Computed values

| formula | space group | case | functional | result | experiment |
|---|---|---|---|---|---|
| KCl | - | -1.2% biaxial strain in the (001) plane | PBE+D3(BJ) | computed smallest direct gap 5.394 eV | unstrained KCl (Fm-3m): band gap = 8.1 eV (threshold of recombination-luminescence excitation) |
| hexagonal NiMnGe | - | - | DFT-PBEsol | electronic density of states near the Fermi level (within about 0.2 eV) 0.720 states/eV per atom; electron spin polarization in an energy window around EF -18.32 %; maximum spin magnetic moment on a single atom 2.856 Bohr magnetons | - |
| WBiLiO6 | Imma | - | DFT-r2SCAN | effective mass of electrons 0.76 m_e | - |
| c-BAs | - | - | DFT-PBEsol | average ε∞ 9.867; mean long-wavelength refractive index 3.141; birefringence Δn (ne − no) 0.000 | refractive index = 3.04 (zincblende, at 908 nm) |